DFT results

compound & symmetry & measured & method & result \\
\hline
cubic CsSnCl3 & - & a = 5.504 Å (diffraction) & rVV10 & unit-cell parameter a 5.576 Å \\
huntite-type GdFe3(BO3)4 & - & a = 9.52, c = 7.544 Å (trigonal huntite type, single crystal, 293 K, hexagonal setting, single-crystal X-ray diffraction) & HSE06+D3 & unit-cell parameter a 9.523 Å; cell length c 7.544 Å \\
monoclinic SmNbO4 & - & b = 11.18 Å (powder XRD, on the paper's own axes) & DFT (PBEsol) & unit-cell parameter a 7.106 Å; b-axis lattice constant 11.118 Å; cell length c 5.106 Å; lattice angle β 130.97 deg \\
beta-tungsten oxide (W10O29) & - & a = 12.08, b = 3.782, c = 23.62 Å (polycrystal, powder X-ray diffraction, on the paper's own axes) & r2SCAN meta-GGA & unit-cell parameter a 12.149 Å; b-axis lattice constant 3.773 Å; cell length c 23.647 Å; lattice angle β 94.91 deg \\
K2Ce(PO4)2 & I41/amd & a = 7.032, c = 16.68 Å (diffraction) & r2SCAN meta-GGA & unit-cell parameter a 6.860 Å; cell length c 17.726 Å \\
CuAu-I-type MnPt & - & a = 2.83, c = 3.665 Å (L1_0, primitive tetragonal cell) & optB86b-vdW & unit-cell parameter a 2.785 Å; cell length c 3.690 Å \\
Cr3Si-type V3Ge & - & a = 4.769 Å (beta-W type (A15), X-ray diffraction) & revTPSS & unit-cell parameter a 4.714 Å \\
α-MgH2 & - & a = 4.503, c = 3.012 Å (α, rutile type) & RPBE & unit-cell parameter a 4.574 Å; cell length c 3.038 Å \\
ZrI3 & Pmmn & a = 6.679, b = 12.594, c = 7.292 Å (293 K, diffraction, on the paper's own axes) & r2SCANh & unit-cell parameter a 6.707 Å; b-axis lattice constant 13.118 Å; cell length c 7.587 Å \\
OsTe2 & Pa-3 & a = 6.398 Å (pyrite type (C2)) & r2SCANh & unit-cell parameter a 6.418 Å \\
alpha-ZrCr2 & - & a = 7.198 Å (C15, baked, X-ray diffraction) & BLYP & unit-cell parameter a 7.209 Å \\
B2 PdAl & - & a = 3.046 Å (CsCl type (B2), high-temperature form, X-ray diffraction) & LAK & unit-cell parameter a 3.088 Å \\